First-principles data

Formula; Symmetry; Method; Result; experiment
wurtzite indium monophosphide; P63mc; r2SCAN+rVV10; "shear modulus 33.4 GPa; Young's modulus 86.5 GPa; Poisson ratio 0.30; density 4.75 g/cm³; hydrostatic bulk modulus 70.5 GPa; universal anisotropy index 0.23"; "InP (F-43m): shear modulus 34.3 GPa (isotropic average of measured elastic constants), Young's modulus 95 GPa (polycrystal); InP (cubic, F-43m): density 4.81 g/cm³ (300 K); InP (zincblende, F-43m): Poisson's ratio 0.369 (single crystal, 300 K, stress and transverse strain within {111} plane, from measured elastic constants, ultrasonic wave velocities), bulk modulus 71.1 GPa (300 K, derived from measured elastic constants, ultrasonic wave velocity)"
Sr2AgZn2; C2/m; r2SCAN; "elastic constant (C11) 43.7 GPa; elastic constant (C12) 26.0 GPa; elastic constant (C13) 20.3 GPa; elastic constant (C22) 53.9 GPa; elastic constant (C23) 26.4 GPa; elastic constant (C33) 48.9 GPa"; -
ScZnGa5; P4/mmm; r2SCAN; bulk modulus 73 GPa; -
Mg5ZnIn2; P63/mmc; r2SCAN; states at the Fermi level 0.28 per eV per atom; -
neodymium dioxymonocarbonate; Cmcm; r2SCAN; "hole mass (along c) 1.2 m_e; hole mass (along b) 2.3 m_e; hole mass (along a) 3.0 m_e"; -
BaCa4Pd2; Ima2; r2SCAN; "nearest neighbours (Ca–Pd) 2.83 Å; nearest neighbours (Ba–Pd) 3.23 Å"; -
ZrTiMoCu; F-43m; r2SCAN; "permittivity at 633 nm (ε1) -4.5; permittivity at 633 nm (ε2) 26"; -
BaRh2Zn3; P6/mmm; r2SCAN; "field gradient Vzz (Ba) 30.1 ×10²¹ V/m²; field gradient's asymmetry (Ba) 0.00; quadrupole coupling size (Ba) 172 MHz; highest NQR line (Ba) 85.9 MHz; field gradient Vzz (Rh) 1.10 ×10²¹ V/m²; field gradient's asymmetry (Rh) 0.00"; -